First-principles data

## Cu₂Nb₃ (I4/mmm), W(Nb) center (next to 2 Cu and 12 Nb), 1 in 15
HSE06 results
remark: doubtful: it includes the strain energy of another functional's geometry
substitution energy: -0.03 eV

## Ni₁₂Ca₂P₇ (P-6), S(P) center (9-fold site), 1 in 14
HSE06 results
substitution energy: 0.34 eV

## NpTe (Fm-3m)
r2SCAN-L results
density of states within about 0.2 eV of the Fermi level: 2.370 states/eV per atom
mean Fermi velocity: 1.269 10⁵ m/s
spin polarisation near the Fermi level: 80.06 %
largest spin moment on one atom: 4.134 μB

## K2NaZnF6 (I4/m), Sr substituting for K, 1 in 6
LDA results
density of states within about 0.4 eV of the Fermi level: 0.611 states/eV per atom

## MgZn6Se5Te2 (R3m), neutral Se vacancy (site 5 of 5), 42-atom cell, from the pure elements
r2SCAN results
formation energy: 4.06 eV

## Zn₂Cu₇Y₃ (C2/m), V(Cu) (q = 0) center (6-fold site), 36-atom cell
r2SCAN results
density of states within about 0.4 eV of the Fermi level: 0.546 states/eV per atom

## Li2PdI6, Mg substituting for Li in a sheet, 1 in 8
AM05 results
remark: doubtful: a missing or small moment may come from starting with too little spin, or none
net spin moment of the cell: 0.000 μB
largest spin moment on one atom: 0.000 μB

## (100) SnZnAu₂Sr surface (I-4m2), 4.4 Å film
LDA results
remark: doubtful: it includes the strain energy of another functional's geometry
surface energy: 1.14 J/m2

## ZnAgMg₂Ba (I4mm)
HSE06 results
remark: doubtful: it includes the strain energy of another functional's geometry
formation energy: -0.17 eV/atom

## V₂CSn MAX phase
r2SCAN results
lattice constant a: 3.116 Å
lattice constant c: 12.83 Å
density: 7.157 g/cm³
mean distance to the nearest neighbour: 2.251 Å
shortest distance between two atoms: 2.044 Å
experiment: a = 2.979, c = 13.444 Å

## ordered Y₂Fe₂In₀.₅Ga₀.₅ (C2/m)
r2SCAN results
formation energy: -0.01 eV/atom

## (110) In₄IrSc₅ surface (P4/mmm), 6.7 Å film
HSE06 results
remark: doubtful: a missing or small moment may come from starting with too little spin, or none
magnetic moment: 0.00 μB/atom

## Ti3MoC3 (Cmcm)
PET-OMAD-S (machine-learned potential) results
volume: 11.0 Å³/atom

## BaAgCuSe2 (Cmme)
r2SCAN+SOC results
volume: 24.5 Å³/atom

## BiAg₂SbSe₄ (Imma), Te(Se) center (next to 3 Ag, 1 Bi and 2 Sb), 1 in 16
r2SCAN results
lattice constant a: 8.242 Å
lattice constant b: 8.272 Å
lattice constant c: 11.60 Å
mean distance from the doped site to its 6 nearest neighbours: 2.988 Å
change in volume per atom: 1.215 %

## Al4P2BiAs (I-4)
WC results
volume: 23.8 Å³/atom